* cubic CsSbN2 (Fd-3m), at 1 GPa: LC-ωPBE theoretical bandgap energy 7.26 eV
* monoclinic Ru2As3P (Pm), (001)-plane biaxial strain: -2.4%: HSE06 hybrid DFT theoretical bandgap energy 0.79 eV
* tetragonal ZrCoNi2Al4 (P4/mmm), fixed TiCoNi2Al4 cell: GGA-PBEsol theoretical bandgap energy 0.00 eV
* Hf4AuCuC2 (P-6m2): TPSS theoretical bandgap energy 0.00 eV
* HfTiS3Se (Pm): rev-vdW-DF2 theoretical bandgap energy 0.00 eV
* hexagonal Sc3CoGa3Ge2 (P-62m), -1.5% axial strain in the [1-100] direction: HSE12s theoretical bandgap energy 0.00 eV
* monoclinic Si2H8N2 (P2_1/c), at 2 GPa: r2SCAN+D3(BJ) theoretical bandgap energy 3.18 eV
* Rb2CuBr7 (I4/mmm): M06-SX theoretical bandgap energy 1.67 eV
* BiS2 (C2/m): HSE06 hybrid DFT theoretical bandgap energy 1.85 eV; vs expt.: band gap 1.1 eV (monoclinic high-pressure phase, powder, UV-Vis-NIR spectroscopy)
* Ba2UCdO6 (Fm-3m): PBE0-1/3 theoretical bandgap energy 5.44 eV
* monoclinic Li2CrBr5 (Cm): HSE06 hybrid DFT theoretical bandgap energy 2.32 eV
* NaLiZnTe2 (P3m1), +3% biaxial strain in the (0001) plane, other dimensions held: mTASK theoretical bandgap energy 2.14 eV